| Crystal | Space group | experimental value | Method | Remark | Result |
|---|---|---|---|---|---|
| Pb2Fe9Ge7 | #191 | - | DFT (r2SCAN) | - | maximum local magnetic moment 2.48 μB; μ_0M_s 0.00 T; absolute value of the spin polarization at EF 0.00 %; lowest energy among non-FM spin configurations, referenced to FM -8 meV per magnetic atom |
| TiAgF6 | #2 | - | r2SCAN+U+rVV10 | - | maximum local magnetic moment 0.61 μB; μ_0M_s 0.00 T; lowest energy among non-FM spin configurations, referenced to FM -4 meV per magnetic atom |
| NiCaGe2O6 | #15 | ordered moment 2.09 μB (for Ni, 1.4 K, neutron powder diffraction) | r2SCAN+U | - | maximum local magnetic moment 1.72 μB; μ_0M_s 0.00 T; lowest energy among non-FM spin configurations, referenced to FM -3 meV per magnetic atom |
| V3PaO6 | #146 | - | DFT (r2SCAN) | - | maximum local magnetic moment 1.90 μB; μ_0M_s 0.20 T; lowest energy among non-FM spin configurations, referenced to FM -75 meV per magnetic atom |
| L10 AlMn | - | AlMn (L1_0, P4/mmm): saturation magnetisation 0.704 T (298 K); AlMn (τ, P4/mmm): ordered moment 1.94 μB (for Mn) | DFT (r2SCAN) | - | maximum local magnetic moment 3.16 μB; μ_0M_s 0.00 T; absolute value of the spin polarization at EF 0.00 %; lowest energy among non-FM spin configurations, referenced to FM -48 meV per magnetic atom |
| PbInNi6 | #123 | - | DFT (r2SCAN) | the magnetic order is undecided | maximum local magnetic moment 0.48 μB; μ_0M_s 0.00 T; absolute value of the spin polarization at EF 0.00 %; lowest energy among non-FM spin configurations, referenced to FM -1 meV per magnetic atom |
| B2 IrY | - | - | DFT (r2SCAN) | the magnetic order is undecided | maximum local magnetic moment 0.22 μB; μ_0M_s 0.00 T; absolute value of the spin polarization at EF 0.00 %; lowest energy among non-FM spin configurations, referenced to FM -3 meV per magnetic atom |
| Y2Mg2Ti | I4/mmm | - | DFT (PBEsol) | the magnetic order is undecided | maximum local magnetic moment 0.52 μB; μ_0M_s 0.00 T; absolute value of the spin polarization at EF 0.00 %; lowest energy among non-FM spin configurations, referenced to FM -4 meV per magnetic atom |
| MgCu4Sn-type Ni4MgLa | - | - | DFT (r2SCAN) | the magnetic order is undecided | maximum local magnetic moment 0.24 μB; μ_0M_s 0.09 T; absolute value of the spin polarization at EF 59 %; lowest energy among non-FM spin configurations, referenced to FM 4 meV per magnetic atom |
| monoclinic V2CoO6 | - | ordered moment 4.77 μB (for Co, 4 K, neutron powder diffraction), saturation moment per atom 0.5 μB (powder, in a saturating field, 2 K, SQUID-VSM) | r2SCAN+U | - | maximum local magnetic moment 2.57 μB; μ_0M_s 0.00 T; lowest energy among non-FM spin configurations, referenced to FM -1 meV per magnetic atom |
| Pd2CoCs2S4 | #69 | - | hybrid DFT (HSE06) | the magnetic order is undecided | maximum local magnetic moment 1.08 μB; μ_0M_s 0.00 T; lowest energy among non-FM spin configurations, referenced to FM -1 meV per magnetic atom |
| Ni3Ca2Li3N3 | #47 | - | DFT (r2SCAN) | the magnetic order is undecided | maximum local magnetic moment 0.58 μB; μ_0M_s 0.16 T; absolute value of the spin polarization at EF 89 %; lowest energy among non-FM spin configurations, referenced to FM 0.0 meV per magnetic atom |
| Mn3CoGe | P213 | - | DFT (r2SCAN) | the magnetic order is undecided | maximum local magnetic moment 3.81 μB; μ_0M_s 1.41 T; absolute value of the spin polarization at EF 11 %; lowest energy among non-FM spin configurations, referenced to FM -18 meV per magnetic atom |
| AlMn6ScGe5 | #187 | - | DFT (r2SCAN) | - | maximum local magnetic moment 3.05 μB; μ_0M_s 0.00 T; absolute value of the spin polarization at EF 0.00 %; lowest energy among non-FM spin configurations, referenced to FM -8 meV per magnetic atom |
| CoFe2 | #139 | CoFe2 (phase not stated): saturation magnetisation 2.43 T (298 K, saturation induction, approximate composition) | DFT (r2SCAN) | - | maximum local magnetic moment 2.94 μB; μ_0M_s 2.51 T; absolute value of the spin polarization at EF 14 %; lowest energy among non-FM spin configurations, referenced to FM 279 meV per magnetic atom |
| NbVCl6 | P-31m | - | r2SCAN+U+rVV10 | the magnetic order is undecided | maximum local magnetic moment 2.30 μB; μ_0M_s 0.12 T; lowest energy among non-FM spin configurations, referenced to FM 0.0 meV per magnetic atom |
| CuRh2Ba | #160 | - | DFT (r2SCAN) | the magnetic order is undecided | maximum local magnetic moment 0.50 μB; μ_0M_s 0.00 T; absolute value of the spin polarization at EF 0.00 %; lowest energy among non-FM spin configurations, referenced to FM -1 meV per magnetic atom |
| Ag6SiF12 | #2 | - | DFT (r2SCAN) | - | maximum local magnetic moment 0.43 μB; μ_0M_s 0.00 T; lowest energy among non-FM spin configurations, referenced to FM -60 meV per magnetic atom |
| Ru4Cu3LaO12 | #204 | - | DFT (r2SCAN) | - | maximum local magnetic moment 0.83 μB; μ_0M_s 0.22 T; absolute value of the spin polarization at EF 100 % |
| GaTiFe2 | #225 | - | DFT (r2SCAN) | - | maximum local magnetic moment 2.56 μB; μ_0M_s 0.81 T; absolute value of the spin polarization at EF 67 % |
| Al3FeSc4 | #123 | - | DFT (r2SCAN) | the magnetic order is undecided | maximum local magnetic moment 2.05 μB; μ_0M_s 0.00 T; absolute value of the spin polarization at EF 0.00 %; lowest energy among non-FM spin configurations, referenced to FM -4 meV per magnetic atom |
| Na3FeB2O6 | #14 | - | r2SCAN+U | - | maximum local magnetic moment 3.97 μB; μ_0M_s 0.00 T; lowest energy among non-FM spin configurations, referenced to FM -8 meV per magnetic atom |
| FeCuBi2O6 | #146 | - | r2SCAN+U+rVV10 | - | maximum local magnetic moment 3.77 μB; μ_0M_s 0.29 T; lowest energy among non-FM spin configurations, referenced to FM -216 meV per magnetic atom |
| AlMnY | #74 | - | DFT (r2SCAN) | - | maximum local magnetic moment 3.82 μB; μ_0M_s 0.00 T; absolute value of the spin polarization at EF 0.00 %; lowest energy among non-FM spin configurations, referenced to FM -59 meV per magnetic atom |
| AlTc | #123 | - | DFT (r2SCAN) | - | maximum local magnetic moment 0.64 μB; μ_0M_s 0.00 T; absolute value of the spin polarization at EF 0.00 %; lowest energy among non-FM spin configurations, referenced to FM -16 meV per magnetic atom |
| Mn4ZrCaSi4 | #123 | - | DFT (r2SCAN) | - | maximum local magnetic moment 2.38 μB; μ_0M_s 0.00 T; absolute value of the spin polarization at EF 0.00 %; lowest energy among non-FM spin configurations, referenced to FM -20 meV per magnetic atom |
| Gd3RuO7 | Cmc21 | - | hybrid DFT (HSE06) | - | maximum local magnetic moment 6.88 μB; μ_0M_s 0.00 T; lowest energy among non-FM spin configurations, referenced to FM -5 meV per magnetic atom |
| Mn11Ge8 | #62 | saturation moment per atom 0.029 μB (Mn11Cr8 type, ferromagnetic state above 150 K) | DFT (r2SCAN) | - | maximum local magnetic moment 3.58 μB; μ_0M_s 1.42 T; absolute value of the spin polarization at EF 11 %; lowest energy among non-FM spin configurations, referenced to FM 17.4 meV per magnetic atom |
| Pt2Ni3Fe3 | #47 | - | DFT (r2SCAN) | - | maximum local magnetic moment 3.28 μB; μ_0M_s 1.47 T; absolute value of the spin polarization at EF 42 %; lowest energy among non-FM spin configurations, referenced to FM 62 meV per magnetic atom |
| Sn2Ba3 | #127 | - | DFT (r2SCAN) | the magnetic order is undecided | maximum local magnetic moment 0.08 μB; μ_0M_s 0.02 T; absolute value of the spin polarization at EF 31 % |
| CrVO4-type VPO4 | - | ordered moment 0.8 μB (for V, 2 K, neutron powder diffraction) | r2SCAN+U+rVV10 | - | maximum local magnetic moment 1.52 μB; μ_0M_s 0.00 T; lowest energy among non-FM spin configurations, referenced to FM -25 meV per magnetic atom |
| Mo3CuY4Ra8O24 | #139 | - | r2SCAN+U+rVV10 | - | maximum local magnetic moment 0.70 μB; μ_0M_s 0.00 T; lowest energy among non-FM spin configurations, referenced to FM -8 meV per magnetic atom |